DFT results

niobium, +0.8% biaxial strain parallel to (110); DFT-HSE06; calculated electronic band gap: 0.0 eV [measured: unstrained Nb (Im-3m): band gap 0 eV (a metal, no gap)]
SrBaHf2O6 in P4/mmm; DFT-PBEsol; electron effective mass m*: 0.46 m_e
Mo3CoPt2Ni2 in Pmmm, with the lattice vectors of Fe3CoPt2Ni2; DFT-r2SCAN; average DOS within approximately ±0.2 eV of the Fermi level: 0.908 states/eV per atom
HfSc5Ru8In2 in P2/m; DFT-PBEsol; ΔE_f: -0.4 eV per atom
BaMg2LaFe in P4/mmm, +2% (001) biaxial strain, out-of-plane dimension fixed; DFT-HSE06; average DOS within approximately ±0.2 eV of the Fermi level: 0.495 states/eV per atom
MnFeRhGe in F-43m; DFT-r2SCAN; polycrystalline transverse sound velocity: 2.828 km s⁻¹; elastic-constant Debye temperature T_D: 402.1 K
PdAg2Cu3Sn6 in P3m1, ε_[0001] = +1%, uniaxial; DFT-PBEsol; volume: 20 Å^3/atom
rock-salt nickel oxide; DFT-HSE06 (remark: doubtful); largest local magnetic moment (spin contribution): 1.739 μ_B [measured: ordered moment 2 μB (for Ni, bulk)]
Nb2Ti3Cu4 in P-3m1; DFT-r2SCAN; elastic modulus C33: 207.8 GPa; elastic modulus C44: 23.91 GPa; ν_H: 0.451; longitudinal wave speed c_L in a polycrystal: 4.893 km s⁻¹; polycrystalline transverse sound velocity: 1.458 km s⁻¹; elastic-constant Debye temperature T_D: 200.9 K
L12 TiPt3, uniaxial strain ∥ [110]: -3%, transverse dimensions constant; DFT-HSE06 (remark: doubtful); average DOS within approximately ±0.2 eV of the Fermi level: 0.224 states/eV per atom; Fermi-surface average of v_F: 3.631 10⁵ m/s
ScInGa2S6 in Imm2; MACE-MPA-0 (machine-learned potential); ΔE_f: -0.8 eV per atom
MoTa3Co7Cu in P3m1; DFT-PBEsol; ΔE_f: -0.1 eV per atom
TiPt3Au2 in Cmmm; r²SCAN+rVV10; ΔE_f: -0.5 eV per atom
Fe2Pd3Ni3 in Pm, -0.75% biaxial strain parallel to (001); TASK; magnetic moment per atom: 1.1 μB/atom
In5Ga3S8 in P3m1; r²SCAN+D3(BJ); volume: 25 Å^3/atom
ScPt5As in P4/mmm, with the lattice vectors of ScPt5P; DFT-PBEsol; bulk modulus K: 267 GPa
Pb4SO3 in P-43m; DFT (LDA); volume: 23 Å^3/atom
PtCuGaCd in F-43m; DFT-HSE06; ΔE_f: -0.3 eV per atom
UIr in P2_1/c, ε_[010] = +3%, uniaxial; DFT-PBEsol; volume: 20 Å^3/atom [measured: unstrained UIr (P21): volume 20.57 Å³/atom (diffraction)]
lanthanum lutetium oxide in P3m1; DFT-PBEsol; directionally averaged hole effective mass (harmonic mean): 1.148 m_e
Hf2VNiSi4 in Pmm2, with the lattice vectors of Hf2TiNiSi4; DFT-PBEsol; average DOS within approximately ±0.2 eV of the Fermi level: 0.608 states/eV per atom
RuAgF6 in R-3, uniaxial strain ∥ [0001]: +2.4%, transverse dimensions constant; DFT-PBEsol (remark: doubtful); electron effective mass m*: 1.54 m_e
Sr2Ge3S8 in C2/m; DFT-PBEsol; calculated direct gap E_g,dir: 0.448 eV
PbMg4Se2Te3 in I-4m2; DFT-PBEsol; calculated electronic band gap: 1.3 eV